Calculated properties

## IrLiSe₂ (space group #166), on the lattice of LiIrS2
r2SCAN meta-GGA results
remark: without LO-TO splitting
highest zone-center phonon frequency: 288 cm⁻¹

## AgCNO (space group #11), -1% biaxial strain in the (001) plane
HSE06+D3 results
remark: without LO-TO splitting
highest zone-center phonon frequency: 2309 cm⁻¹
experiment: unstrained AgCNO (P21/m): highest zone-centre phonon = 2152 cm⁻¹ (powder, FT-IR absorption)

## TiNbAu (space group P4/nmm), +0.8% uniaxial strain along [100]
r2SCAN meta-GGA results
remark: without LO-TO splitting
highest zone-center phonon frequency: 245 cm⁻¹

## In₂Mg₆N (space group #123)
DFT (PBEsol) results
remark: without LO-TO splitting
highest zone-center phonon frequency: 474 cm⁻¹

## ordered Sn₀.₅Ge₀.₂Si₀.₃ (space group #44), -2.4% biaxial strain in the (100) plane, other dimensions held
MACE-MPA-0 (machine-learned potential) results
remark: without LO-TO splitting
highest zone-center phonon frequency: 392 cm⁻¹

## KPRb₂ (space group #225)
DFT (PBEsol) results
remark: without LO-TO splitting
highest zone-center phonon frequency: 124 cm⁻¹

## HSY (space group #194), -1% biaxial strain in the (11-20) plane
PET-OMat-S (machine-learned potential) results
remark: without LO-TO splitting
highest zone-center phonon frequency: 1200 cm⁻¹

## Br₄I₂InNaSr₂ (space group #1), at 1 GPa
r2SCAN meta-GGA results
remark: without LO-TO splitting
highest zone-center phonon frequency: 161 cm⁻¹

## ordered GaTe₀.₂₅S₀.₇₅ (space group #156), -2.25% biaxial strain in the (0001) plane, other dimensions held
vdW-DF2 results
remark: without LO-TO splitting
highest zone-center phonon frequency: 313 cm⁻¹

## InTa₂ (space group #139)
PET-OMat-S (machine-learned potential) results
remark: without LO-TO splitting
highest zone-center phonon frequency: 185 cm⁻¹

## AsCdPd₅ (space group #123)
DFT (PBEsol) results
remark: without LO-TO splitting
highest zone-center phonon frequency: 241 cm⁻¹

## Hf₂In₆LaZn₃ (space group #12)
r2SCAN meta-GGA results
remark: without LO-TO splitting
highest zone-center phonon frequency: 206 cm⁻¹

## rhombohedral Bi (space group R-3m), -1.5% uniaxial strain along [1-100]
DFT-LDA results
remark: without LO-TO splitting
highest zone-center phonon frequency: 99 cm⁻¹
experiment: unstrained Bi (rhombohedral (A7), R-3m): highest zone-centre phonon = 98 cm⁻¹ (Raman)

## B₂InP₃ (space group #156)
DFT (PBEsol) results
remark: without LO-TO splitting
highest zone-center phonon frequency: 817 cm⁻¹

## CsF2 (space group I4/mmm)
HISS results
remark: doubtful: the differences between the cells may be largely numerical noise or rounding; without LO-TO splitting
highest zone-center phonon frequency: 302 cm⁻¹

## BiSe₄Tl₃ (space group #139)
PET-MAD-S 1.6 (machine-learned potential) results
remark: without LO-TO splitting
highest zone-center phonon frequency: 134 cm⁻¹

## Ag₃BaPb (space group #107)
WC results
remark: without LO-TO splitting
highest zone-center phonon frequency: 165 cm⁻¹

## Mg₂Nb₂Zr (space group #139)
PET-OMAD-S (machine-learned potential) results
remark: without LO-TO splitting
highest zone-center phonon frequency: 239 cm⁻¹

## ordered CuGa₀.₅Al₀.₅Se₂ (space group #121)
r2SCAN meta-GGA results
remark: without LO-TO splitting
highest zone-center phonon frequency: 365 cm⁻¹

## O₂SeYb₂ (space group #164)
GAM results
remark: without LO-TO splitting
highest zone-center phonon frequency: 454 cm⁻¹

## Al₃Rh₄Ti (space group #123)
r2SCAN meta-GGA results
remark: without LO-TO splitting
highest zone-center phonon frequency: 377 cm⁻¹

## ordered Ge₀.₇₅Si₀.₂₅O₂ (space group #47)
DFT (PBEsol) results
remark: without LO-TO splitting
highest zone-center phonon frequency: 859 cm⁻¹

## CaH₆Pd (space group #166)
r2SCAN meta-GGA results
remark: without LO-TO splitting
highest zone-center phonon frequency: 2047 cm⁻¹

## ordered Hf₀.₇₅Zr₀.₂₅O₂ (space group #215)
DFT-LDA results
remark: without LO-TO splitting
highest zone-center phonon frequency: 726 cm⁻¹